Computed values

With LAK, we obtain for TaAlF₅ (Immm, orthorhombic) (remark: doubtful: it includes the strain energy of another functional's geometry) an energy of formation of -2.80 eV/atom.
Calculations on CuFeCoSnGe (Pmma, orthorhombic) (+−+− spin arrangement) with DFT (PBEsol) yield a net moment of 0.00 μB/atom.
With mBJ, we obtain for KAlSiO₄ (I4̄, tetragonal) (-1% biaxial strain parallel to (001)) a median energy of the optical transitions of 16.78 eV.
Calculations on InGa3BSb5 (R3m) with vdW-DF-cx (remark: doubtful: it includes the strain energy of another functional's geometry) yield an energy of formation of 0.11 eV/atom.
With DFT (r2SCAN), we obtain for pyrite-type PtN₂ (-0.8% biaxial strain parallel to (001)) an energy relative to the unstrained cell of 3.226 meV/atom and a mean in-plane stress, positive in tension of -7.061 GPa.
Calculations on Y₂CoPd₃ (R3̄m, rhombohedral) with hybrid DFT (HSE06) yield a density of states within about 0.2 eV of the Fermi level of 0.546 states/eV per atom, a spin polarisation near the Fermi level of -36.68 % and a largest spin moment on one atom of 2.200 μB.
Calculations on NaCuMnSe₂ (Cm, monoclinic) ((001)-plane biaxial strain: +1.6%, cell clamped out of plane) with DFT (r2SCAN) yield a mean distance to the nearest neighbour of 2.595 Å, a shortest distance from Cu to its first shell of neighbours of 2.517 Å and a longest distance from Cu to its first shell of neighbours of 2.956 Å.
Calculations on SiBi₄Se₇ (P3̄m1, trigonal) with r2SCAN+rVV10 yield a shear modulus (Hill average) of 22.99 GPa, a Young's modulus (Hill average) of 56.95 GPa, an elastic constant C11 of 89.77 GPa, an elastic constant C12 of 23.52 GPa and an elastic constant C13 of 20.69 GPa.
Calculations on CS₂ (P4₂/mnm, tetragonal) (at 1 gigapascals) with mBJ (remark: doubtful) yield a hole mass (harmonic mean over directions) of 1.051 m_e.
With hybrid DFT (HSE06), we obtain for Zn4SeTe2S (Cm) (+1.6% uniaxial strain along [001], other dimensions held) a mean distance to the nearest neighbour of 2.485 Å, a shortest distance from Zn to its first shell of neighbours of 2.380 Å and a longest distance from Zn to its first shell of neighbours of 2.686 Å.
With hybrid DFT (HSE06), we obtain for triclinic Mg₂V₂O₇ (-3% biaxial strain parallel to (001)) a lattice constant a of 4.773 Å, a lattice constant b of 5.266 Å, a lattice constant c of 11.04 Å, a density of 3.317 g/cm³, a mean distance to the nearest neighbour of 1.732 Å and a shortest distance from O to its first shell of neighbours of 1.611 Å. As measured, Mg2V2O7 (triclinic, P-1) has a = 4.93, b = 5.42, c = 10.679 Å (powder XRD, on the paper's own axes). As measured, unstrained Mg2V2O7 (triclinic, P-1) has a density of 3.1 g/cm³ (observed density).
With optPBE-vdW, we obtain for C₁₀H₁₆N₄O₄ (P2₁/c, monoclinic) (at 3 gigapascals) a lowest optical phonon at the zone centre (negative if imaginary) of 21.18 cm⁻¹.
Calculations on PbAg₂GeO₄ (I222, orthorhombic) (at 8 gigapascals) with hybrid DFT (HSE06) yield a calculated band gap of 1.99 eV.
With r2SCAN+rVV10, we obtain for C6Cl4Se6Ru2 (C2/m) (at 2 GPa) a volume of 24.1 Å³/atom.
Calculations on Pb₄Ga₄GeS₁₂ (P4̄2₁c, tetragonal) (+3.6% biaxial strain parallel to (001)) with hybrid DFT (HSE06) yield a strain normal to the (001) plane of -2.197 %.
With r2SCAN+rVV10, we obtain for VPtS₃Se (Pm, monoclinic) (cell parameters taken from SnPtS₃Se) a mean distance to the nearest neighbour of 2.426 Å and a mean distance from the V site to its 6 nearest neighbours of 2.467 Å.
With SevenNet-0 (machine-learned potential), we obtain for BaCa₂AlO₄F (I4/mcm, tetragonal) an elastic constant C44 of 52.80 GPa, a Poisson's ratio (Hill average) of 0.251, a longitudinal speed of sound in a polycrystal of 6.248 km/s, a transverse speed of sound in a polycrystal of 3.601 km/s and an elastic Debye temperature of 495.9 K.
Calculations on VFeCoGa (F4̄3m, cubic) (+1.6% [001] uniaxial strain, lateral dimensions fixed) with SevenNet-l3i5 (machine-learned potential) yield an energy relative to the unstrained cell of 2.118 meV/atom and a uniaxial stress, positive in tension of 3.536 GPa.
With hybrid DFT (HSE06), we obtain for HoBi₂O₄I (P4/mmm, tetragonal) a net moment of 0.50 μB/atom.
With HISS, we obtain for Ti4CuNi (P4/mmm) (at 4 GPa) a density of states within about 0.2 eV of the Fermi level of 0.463 states/eV per atom.
With DFT (PBEsol), we obtain for BaAuSn (Pmmm, orthorhombic) a density of states within about 0.2 eV of the Fermi level of 0.656 states/eV per atom, a shear modulus (Hill average) of 19.40 GPa, a Young's modulus (Hill average) of 50.86 GPa, an energy relative to the P-6m2 structure of 45.33 meV/atom, a Poisson's ratio (Hill average) of 0.311 and a longitudinal speed of sound in a polycrystal of 2.932 km/s.
With DFT (r2SCAN), we obtain for Mn₅CoNi (R3m, rhombohedral) an energy of formation of 0.44 eV/atom.
With BLYP+U, we obtain for FrCrS₂ (R3̄m, rhombohedral) (moments aligned ↑↑↓↓) a largest spin moment on one atom of 3.316 μB.
Calculations on EuCoRh₄P₂ (Immm, orthorhombic) with DFT (r2SCAN) yield a volume of 15.0 Å³/atom.